crystal  space group  system  functional  formation energy [eV per atom]  experiment
RuGa2  P6222  no spin  DFT (r2SCAN)  -0.41  RuGa2 (Fddd): formation enthalpy -123 kJ/mol (give or take 0.017, by direct synthesis calorimetry)
niobium gold beryllium germanide Nb5AuBeGe  #69  -  DFT (r2SCAN)  -0.28  -
ZnSiN2  #122  -  r2SCAN+rVV10  -1.02  -
alpha-MnS  -  -  r2SCAN+rVV10  -1.09  formation enthalpy -214 kJ/mol (298 K, thermochemical tables)
uranium nickel boride U2Ni21B6  #225  -  DFT (r2SCAN)  -0.30  -
barium aluminum oxide BaAl2O4  #44  -  DFT (r2SCAN)  -3.32  BaAl2O4 (hexagonal, P63): formation enthalpy -2324.2 kJ/mol (298 K)
barium lanthanum titanium oxide BaLa2Ti2O7  #139  -  DFT (r2SCAN)  -3.44  -
sodium calcium iron oxide NaCa2Fe2O5  #2  -  r2SCAN+U  -2.28  -
manganese indium bromide MnInBr3  #62  -  r2SCAN+U+rVV10  -1.05  -
KCo2O4  P21/m  -  DFT (r2SCAN)  -1.47  -
Ti3C2F2  #164  -  r2SCAN+rVV10  -2.05  -
LaSeCl  #62  -  r2SCAN+rVV10  -2.61  -
Mn3Co3Al2  Pn-3m  -  DFT (r2SCAN)  -0.32  -
strontium yttrium platinum silicide SrYPt4Si4  #99  -  DFT (r2SCAN)  -1.07  -
cesium lead nickel chloride Cs2PbNiCl6  #225  -  r2SCAN+rVV10  -1.74  -
GdAl3  Pm-3m  -  DFT (r2SCAN)  -0.42  -